Ba2LaRuO6 (R-3)
functional: LDA
remark: doubtful: it includes the strain energy of another functional's geometry
formation enthalpy: -2.7 eV per atom

Si3Ge2Sn (Imm2)
functional: PET-OMAD-S (machine-learned potential)
lowest zone-centre optic mode frequency (negative when imaginary): 61.81 cm⁻¹

HfSSe, P dopant on a S site (PS) in a sheet, dopant: P, 14.3%
functional: PW91
remark: doubtful: the moment doesn't fit the electron count, so bands are partly filled on this k-mesh
total magnetic moment per cell: 0.778 μB
largest atomic spin magnetic moment: 0.089 μB

AlGa$_{3}$P$_{3}$As (#160)
functional: revTPSS
calculated widest band gap in the vicinity of the Fermi level: 1.459 eV
calculated E$_{LUMO}$ − E$_{HOMO}$: 1.459 eV

ZnTe(10$\bar{1}$0) surface (#186), 8.7 Å thick
functional: PBEsol
calculated minimum direct band gap: 0.509 eV
experiment: bulk ZnTe (cubic, F-43m): band gap = 2.25 eV (300 K)

NiRbCl$_{3}$ (#194), neutral missing Rb atom (VRb), 30-atom host supercell
functional: PBE
total magnetic moment per cell: 11 μB
largest atomic spin magnetic moment: 1.329 μB

Mg3Al2O6 (R3m), neutral Al vacancy (6-fold site), 44-atom cell
functional: r²SCAN
calculated widest band gap in the vicinity of the Fermi level: 3.583 eV
calculated E$_{LUMO}$ − E$_{HOMO}$: 0.000 eV

FeLiP (#129), Co dopant on a Fe site (CoFe), site fraction 1/8
functional: vdW-DF-cx
remark: doubtful: it includes the strain energy of another functional's geometry
ΔE$_{sub}$: -0.3 eV

Mo4Se5S3 (Cm)
functional: PBE+D3(BJ)
hole effective mass (harmonic mean over directions): 0.841 m₀

monoclinic AlGaO$_{3}$(001) surface, 22.0 Å thick
functional: LDA
ionization potential (IP): 7.1 eV

WMo (Cmmm), (010) surface, 4.5 Å film
functional: r²SCAN
remark: doubtful: it includes the strain energy of another functional's geometry
surface energy per unit area: 3.1 J/m2

Gd2O2Se (P-3m1)
functional: PBEsol
unit cell dimension a: 3.852 Å
c lattice constant: 6.814 Å
density: 8.071 g/cm3
nearest-neighbor distance averaged over all atoms: 2.428 Å
smallest interatomic separation: 2.292 Å
experiment: a = 3.891, c = 6.883 Å (single crystal, single-crystal diffraction)

Y$_{3}$C$_{2}$I (#164), neutral missing C atom (VC), relative to the pure elements, supercell of 24 atoms
functional: PBE
formation energy: 1.2 eV

PtPdGe$_{2}$(100) surface (#31), 5.5 Å thick
functional: PET-OMAD-S (machine-learned potential)
surface energy per unit area: 1.3 J/m2

MgB2TiO6 (R-3), neutral Ti-on-Mg antisite, 40-atom cell, from the pure elements
functional: AM05
remark: doubtful: it includes the strain energy of another functional's geometry
formation energy: 1.0 eV

LaSiGeNbO$_{8}$ (#119)
functional: PBEsol
elastic modulus C$_{44}$: 32.98 GPa
max. Γ phonon freq. (computed cell): 870.9 cm⁻¹
formation energy referenced to the I$\bar{4}$m2 phases of LaSi$_{2}$NbO$_{8}$ and LaGe$_{2}$NbO$_{8}$: 10.68 meV/atom
polycrystalline Poisson's ratio ν (Hill average): 0.360
longitudinal wave velocity of the polycrystalline aggregate: 6.821 km/s
transverse wave speed c$_{T}$ in a polycrystalline solid: 3.188 km/s